Computed values

Calculations on MoReO₆ [No. 129] with r²SCAN+U yield a formation enthalpy of -1.87 eV per atom.
Calculations on KGaGe [No. 194] with r²SCAN+rVV10 yield a mass density of 3.67 g/cm³, a signed distance to the hull of all other phases (positive above) of -55 meV atom⁻¹ and an E_coh per atom of 2.96 eV per atom.
With r²SCAN+rVV10, we obtain for NaLi₂GaP₂ [No. 26] a volume per atom of 16.6 A^3/atom.
Calculations on Cr2VS3 [P63/mcm] with r²SCAN yield a mass density of 4.36 g/cm³, an E_coh per atom of 4.42 eV per atom and a density of states at the Fermi level of 0.40 per eV per atom.
Calculations on Ba₂TaCu₃P₄ [No. 134] with r²SCAN yield a bulk modulus B of 71 GPa.
With r²SCAN+rVV10, we obtain for PdAl2S4 [P42/mnm] a formation enthalpy of -0.98 eV per atom.
Calculations on C₄H₁₀O₃Se₃ [No. 1] with r²SCAN+D4 yield a mass density of 2.40 g/cm³.
With HSE06, we obtain for Mg3TeO6 [R3] a calculated Eg (direct) of 5.20 eV.
With HSE06, we obtain for alpha-Rb2Te [Pnma] a calculated Eg (direct) of 2.60 eV.
With a fit to the RPA's screening (on r²SCAN's bands), we obtain for In₂SnBr₆ [No. 146] a screening parameter μ of 1.16 Å⁻¹.
Calculations on LuInSe₂ [No. 166] with HSE06 yield a calculated Eg of 0.91 eV.
With PBEsol+DMFT at 600 K, paramagnetic, we obtain for Ba₃BiMnF₅ [No. 129] (double counting: following, kelvin: 600) a DMFT spectral gap in the paramagnetic state of 1.1 eV, a largest screened local moment along one axis from paramagnetic DMFT of 4.7 μB and a maximum root-mean-square z component of the instantaneous local moment in DMFT of 4.76 μB.
With HSE06, we obtain for PaO₂I [No. 63] a calculated Eg (direct) of 2.80 eV.
Calculations on KLiO [No. 15] with PBE yield a volume per atom of 16.5 A^3/atom.
With PBEsol+DMFT at 600 K, paramagnetic, we obtain for MgMnS₂ [No. 166] (double counting: following, kelvin: 600) a paramagnetic DFT+DMFT gap of 3.0 eV, a largest screened local moment along one axis from paramagnetic DMFT of 4.8 μB and a maximum root-mean-square z component of the instantaneous local moment in DMFT of 4.82 μB.
Calculations on manganotapiolite (manganese tantalate) with a Pourbaix diagram (r²SCAN+U, with tabulated energies of ions and oxides) yield a highest atomic fraction in aqueous or gaseous species (excluding O and H atoms) at pH 0 over the potential range 1.23 to 1.8 V of 33 %, a PBR based on oxygen-containing solid products at the largest decomposition driving force (pH 0, 1.23 to 1.8 V) of 0.8 and a highest energy above the Pourbaix hull at pH 0 for potentials from 1.23 to 1.8 V of 0.25 eV per atom.